Crystal, Space group, System, Functional, Remark, Result, measured
CMo2NRuV, "Imm2, orthorhombic", -, GGA-PBEsol, -, volume per atom 11.3 Å³/atom, -
As2Rb3, "C2/c, monoclinic", "neutral missing rubidium atom (14-fold site), 30-site supercell, μ_As at the As-rich limit", GGA-PBEsol, -, formation energy 0.34 eV, -
Al3As2B3P4, "P3m1, trigonal", "neutral missing arsenic atom (4-fold site), 48-atom supercell, elemental reference states", r2SCAN+D3(BJ), -, formation energy 1.82 eV, -
AuLa4Pt3, "Pmm2, orthorhombic", -, r²SCAN, -, mean density of states in a window of roughly ±0.4 eV centred on EF 0.752 states/eV per atom, -
Ga2Ir2MgSc, "P-3m1, trigonal", "(11-20) surface, 4.3 Å thick", PET-OMat-S (machine-learned potential), -, γ_surf 1.38 J m-2, -
HgK4P2, "R-3m, rhombohedral", "(11-20) surface, 5.6 Å thick", GGA-PBEsol, -, E_vac − E_CBM 1.51 eV, -
CdMgSe4Zn2, "Cm, monoclinic", -, LDA, doubtful: it includes the strain energy of another functional's geometry, formation energy -0.74 eV atom⁻¹, -
rubidium uranate (Rb2UO4), "I4/mmm, tetragonal", "(100) surface, 6.5 Å thick", HSE, -, IP 3.79 eV, -
HgMgSe2, "Pmn21, orthorhombic", -, HSE, -, calculated energy band gap 1.34 eV, -
CoIrTa4, "P4/mcc, tetragonal", "(101) surface, 5.9 Å thick", GGA-PBEsol, -, γ_surf 2.96 J m-2, -
Al2AuMg8, "Immm, orthorhombic", "(001) surface, 21.4 Å thick", HSE, doubtful: it includes the strain energy of another functional's geometry, γ_surf 0.73 J m-2, -
Ag3In, "I4/mmm, tetragonal", -, GGA-PBEsol, -, volume per atom 17.7 Å³/atom, Ag3In (Pm-3m): volume 17.79 Å³/atom (diffraction)
AgAu4Ga3Sr2, "C222, orthorhombic", -, HSE, -, mean density of states in a window of roughly ±0.4 eV centred on EF 0.367 states/eV per atom, -
Mo2Nb3W3, "Immm, orthorhombic", "(100) surface, 9.0 Å thick", HSE, -, mean density of states in a window of roughly ±0.2 eV centred on EF 0.511 states/eV per atom, -
iron vanadate-IV, -, "(001) surface, 9.5 Å thick", GGA-PBEsol, not the ground state, γ_surf 0.91 J m-2, -
TaRh3, P63/mmc, "(0001) surface, 11.0 Å film", HISS, -, calculated energy band gap 0.00 eV, -